Calculated properties

crystal  symmetry  system  measured  theory  mean atomic volume [Å3/atom]
6H-SiC  P63mc  started as P63mc  volume 10.36 Å³/atom (6-layer polytype, diffraction)  PBEsol  10.3
rhombohedral CoCu  R-3m  -  -  MEAM (force field)  11.6
orthorhombic CoCu3  Cmmm  +1% uniaxial strain along [100]  -  MEAM (force field)  11.8
EuGe2  P6/mmm  +1% biaxial strain in the (0001) plane  -  PET-OMat-S (machine-learned potential)  24.7
hexagonal NbW3Se8  P-6m2  +2% biaxial strain in the (0001) plane  -  GFN1-xTB (tight binding)  19.2
monoclinic AuCu3Ge4  P2/m  +3% uniaxial strain along [100]  -  PET-OMat-S (machine-learned potential)  17.2
trigonal lithium hexafluorostannate  P-31m  +0.5% uniaxial strain along [11-20]  -  r2SCAN  10.7
monoclinic PdNi3Ge4  P2_1/m  -  -  PBE  14.5
tetragonal Co3Pt2Cu3  P4mm  -1% biaxial strain in the (001) plane  -  SevenNet-l3i5 (machine-learned potential)  12.3
tetragonal Pb5SeTe4  I4/mmm  -  -  PBEsol  32.4
CuGaOTe  P3m1  -  -  MACE-MPA-0 (machine-learned potential)  19.3
tetragonal lead metastannate  P4mm  -  PbSnO3 (Fd-3m): volume 15.39 Å³/atom (diffraction)  PBEsol  13.7